DFT (r2SCAN) predicts that Rb4HICl2 in Cmmm, No. 65 has a mean bond length at the I site for 6-fold coordination of 3.563 angstrom.
PET-OMat-S+D3(BJ) (machine-learned potential) predicts that cuprite (cuprous oxide) has a frequency of the lowest Γ-point optical mode (negative values denote imaginary frequencies) of 50.85 cm⁻¹.
DFT-PBEsol predicts that YAu4CuGa2 in P4/mmm, No. 123 has a frequency of the lowest Γ-point optical mode (negative values denote imaginary frequencies) of -35.23 cm⁻¹.
GAM gives RuAl2 in I4/mmm, No. 139 (-0.75% uniaxial strain along [110]) an E_strained − E_unstrained of 1.022 meV/atom and a tension-positive uniaxial stress of -2.692 GPa.
PBEsol+D3 gives CsLiTeBr6 in P312, No. 149 (remark: doubtful) a reciprocal of the direction-averaged inverse hole effective mass of 4.677 m₀.
r²SCAN+rVV10 gives ordered MgSi0.5Ge0.5As2 in I-4, No. 82 a ΔHf of -0.38 eV/atom.
DFT (r2SCAN) predicts that silicon carbide (SiC) in P3m1, No. 156 (remark: without LO-TO splitting) has a highest Γ-point phonon frequency of 944 cm⁻¹. As measured, SiC (3C (zinc blende), F-43m) has a highest zone-centre phonon of 797.5 cm⁻¹ (292 K, FTIR reflectance).
hybrid DFT (HSE06) predicts that delafossite silver indium oxide has a calculated energy band gap of 1.63 eV. In experiments on it, the band gap is 1.9 eV (α, delafossite).
MACE-MPA-0 (machine-learned potential) gives ordered Sn0.375Ge0.375Si0.25 in P3m1, No. 156 a ΔHf of 0.08 eV/atom.
DFT (r2SCAN) gives baddeleyite-type NbNO (+1% biaxial strain in the (010) plane) (remark: without LO-TO splitting) a highest Γ-point phonon frequency of 805 cm⁻¹.
r²SCAN+SOC predicts that LuScCS in R3m, No. 160 has a calculated energy band gap of 0.00 eV.
DFT-PBEsol gives InB4P4Sb in I-4, No. 82 a frequency of the lowest Γ-point optical mode (negative values denote imaginary frequencies) of 133.3 cm⁻¹, a relative permittivity εr (electronic contribution, averaged over directions) of 12.15, a Tr(κL)/3 at room temperature of 51.00 W m-1 K-1, a 300 K lattice thermal conductivity (LTC) transverse to the c axis of 49.10 W m-1 K-1, a lattice thermal conductivity κL along c at room temperature of 54.80 W m-1 K-1 and an isotopically pure lattice thermal conductivity κ_pure at room temperature, averaged over x, y and z of 51.98 W m-1 K-1.
TM gives Zr4FeCo in I422, No. 97 a volume of 18.3 Å^3/atom.
r²SCAN+SOC gives Mo3Ir in P2/m, No. 10 (remark: doubtful: it includes the strain energy of another functional's geometry) a ΔHf of 0.03 eV/atom.
PET-OMat-S (machine-learned potential) gives akimotoite (magnesium metasilicate) (remark: without LO-TO splitting) a highest Γ-point phonon frequency of 762 cm⁻¹. Measurements on it find a highest zone-centre phonon of 802 cm⁻¹ (powder, 293 K, Raman spectroscopy).
DFT-PBEsol gives RuPt2Zn in P4/mmm a ρ0λ averaged over transport directions of 7.376 10⁻¹⁶ Ω m², a resistivity–mean free path product in the basal plane of 7.811 10⁻¹⁶ Ω m², a ρ × λ parallel to the c axis of 6.638 10⁻¹⁶ Ω m² and a Poisson's ratio from the Hill-averaged bulk and shear moduli of 0.348.
HSE03+SOC predicts that CaScRh2 in P4/mmm (on the lattice of CaYRh2) has a calculated energy band gap of 0.00 eV.
BLYP gives Rb3TlCl4 in I4/mmm, No. 139 (remark: doubtful: it includes the strain energy of another functional's geometry) a ΔHf of -1.82 eV/atom.
DFT (LDA) gives Ge2Sn3 in R3m (+1.5% biaxial strain in the (0001) plane) a volume of 29.1 Å^3/atom.
hybrid DFT (HSE06) gives SnSi6C in Pm (-2.25% biaxial strain in the (100) plane) an E_strained − E_unstrained of 14.87 meV/atom and an average of the two in-plane principal stresses (tension taken as positive) of -5.829 GPa.
r²SCAN+SOC predicts that CaTlSbBr3Cl3 in P1, No. 1 (remark: doubtful) has an average electron effective mass of 0.97 m₀.
r²SCAN+D3(BJ) gives C2F6O3 in P-1 (at 1.5 GPa) a lattice parameter a of 4.576 angstrom, a b-axis length of 7.127 angstrom, a length of lattice vector c of 7.538 angstrom, a mass per unit volume of 2.574 g cm⁻³, a mean nearest-neighbour distance of 1.344 angstrom and a distance from oxygen to the closest atom in its first coordination shell of 1.387 angstrom.
DFT-PBEsol gives NaSrIrH6 in P3m1, No. 156 an average electron effective mass of 0.90 m₀.
DFT (LDA) gives BaVNiSb2 in I-4m2 (remark: doubtful: it includes the strain energy of another functional's geometry) a ΔHf of -0.39 eV/atom.
DFT-PBEsol gives LiRhSe2 in P-3m1, No. 164 a reciprocal of the direction-averaged inverse hole effective mass of 0.583 m₀, a Hill shear modulus of 35.45 GPa, an aggregate Young's modulus Y (VRH) of 89.15 GPa, a C11 of 149.2 GPa and a C12 of 53.61 GPa.
PET-OMat-S (machine-learned potential) predicts that ordered CdMnSe0.5Te1.5 in P3m1, No. 156 (remark: not the ground state) has a C44 of 10.66 GPa, a Poisson's ratio from the Hill-averaged bulk and shear moduli of 0.347, a longitudinal wave speed cL in a polycrystal of 3.277 km/s, a polycrystalline shear wave velocity of 1.585 km/s and an elastic-constant Debye temperature TD of 166.5 K.
DD-PBE0 predicts that BaSrCaMoO6 in F-43m, No. 216 has a calculated Eg^dir of 4.074 eV.
vdW-DF-cx+U predicts that EuSn2 in P-3m1 has an electronic density of states near the Fermi level (within about 0.4 eV) of 0.197 states/eV per atom, a spin polarization near EF of 17.72 % and a maximum site-projected spin moment of 6.751 μ_B.
DFT (r2SCAN) predicts that Ba5MgS6 in C2/m, No. 12 has a volume of 30.5 Å^3/atom.
DFT (r2SCAN) predicts that NaBiHf2O6 in R3, No. 146 (+3% uniaxial strain along [11-20]) has a static relative permittivity of 34.4.
hybrid DFT (HSE06) predicts that Ni2PtCo in P4/mmm, No. 123 (remark: doubtful: the cell isn't fully relaxed) has a B0 of 175 GPa.
vdW-DF2 predicts that ordered LaInTe0.5Se1.5 in Pm, No. 6 has a calculated Eg^dir of 0.685 eV.